Calculated properties

ZrSiGeC in R3m, no. 160 by WC => heat of formation 0.0 eV per atom
Na2HgO2 in I4/mmm, no. 139, (001) biaxial strain, ε = +1.6% by PW91 => electron effective mass 0.56 mₑ
WMo2 in P-3m1, no. 164 by LDA => mean density of states in a window of roughly ±0.2 eV centred on EF 0.560 states/eV per atom
AgAlSeS in I2_12_12_1, no. 24 by HSE06 => calculated minimum direct band gap 2.697 eV
SnZrO3 in Pm-3m, no. 221, at the lattice parameters of PbZrO3 by PBEsol => mean nearest-neighbour distance 2.242 Å, average nearest-neighbor distance at the 12-coordinate Sn site 2.928 Å
SnPbO2 in P4mm, no. 99 by r²SCAN+rVV10 => average volume per atom 18 Å3/atom
PdCrO2 in C2/m, no. 12, -3% axial strain in the [010] direction by revPBE => net magnetic moment μ 0.0 μ_B/atom
cubic spinel zinc indate, (001) biaxial strain, ε = -1% by PBE => density ρ 6.486 g/cm3, mean nearest-neighbour distance 2.091 Å, shortest O nearest-neighbour distance 2.048 Å, longest center-to-vertex distance in the O coordination polyhedron 2.217 Å, strain perpendicular to the (001) plane 1.078 %
In2GaAl3N6 in Cm, no. 8, (001) biaxial strain, ε = +1.5% by PBEsol => average volume per atom 12 Å3/atom
15R-carborundum by BLYP => reciprocal of the direction-averaged inverse hole effective mass 0.649 mₑ [experiment: SiC (6H, P63mc): hole mass 1 m_e]
NaLiSe in P4/nmm, no. 129 by PET-MAD-S 1.6+D3(BJ) (machine-learned potential) => bulk elastic modulus 31 GPa
defect chalcopyrite manganese gallium sulfide, AFM, alternating (110) planes by PBE => largest on-site spin moment 4.250 μ_B
MgAgAl2 in P-6m2, no. 187, at 6 gigapascals by PET-MAD-S 1.6 (machine-learned potential) => average volume per atom 21 Å3/atom
chalcopyrite AgGaSe2 in I-42d by PET-MAD-S 1.6 (machine-learned potential) => C44 22.04 GPa, VRH Poisson's ratio 0.354, polycrystalline longitudinal sound velocity 3.686 km/s, vt (polycrystal) 1.754 km/s, θD^el 201.2 K [experiment: C44 21.2 GPa (inelastic neutron scattering), Debye temperature 156 K (chalcopyrite)]
GdAgOSe in I4_1md, no. 109 by SevenNet-0 (machine-learned potential) => heat of formation -1.5 eV per atom
cubic strontium titanium trioxide, (111) biaxial strain, ε = -3% by LDA => calculated minimum direct band gap 1.999 eV [experiment: unstrained SrTiO3 (cubic perovskite, Pm-3m): smallest direct gap 3.75 eV (Γ-Γ)]
Si5C4Ge in Cm by revTPSS => mean density of states in a window of roughly ±0.2 eV centred on EF 0.105 states/eV per atom
GaAl2B3As6 in P3m1, no. 156 by PBEsol => C44 44.60 GPa, VRH Poisson's ratio 0.240, HV (empirical estimate) 8.598 GPa, polycrystalline longitudinal sound velocity 5.974 km/s, vt (polycrystal) 3.492 km/s, θD^el 440.4 K
Cr2O3 in R-3c by HSE06 => calculated minimum direct band gap 4.468 eV, largest on-site spin moment 2.834 μ_B [experiment: ordered moment 2.8 μB (corundum, for Cr, neutron diffraction); Cr2O3 (corundum, R-3c): smallest direct gap 3.2 eV (film, 300 K, UV-Vis-IR absorption)]
natroxalate (NaCO2) by GLLB-SC (remark: doubtful: the differences between the cells may be largely numerical noise or rounding) => electron effective mass 4.44 mₑ
Sr3IrMnO7 in I4mm, no. 107 by r²SCAN => net magnetic moment μ 0.4 μ_B/atom
Co2ZrSi2 in I4/mmm, no. 139 by PBEsol => mean density of states in a window of roughly ±0.2 eV centred on EF 0.507 states/eV per atom
Ni4N in Pm-3m by PBEsol => net magnetic moment μ 0.3 μ_B/atom
LaScAl2O6 in Imm2, no. 44 by PBEsol => average volume per atom 10 Å3/atom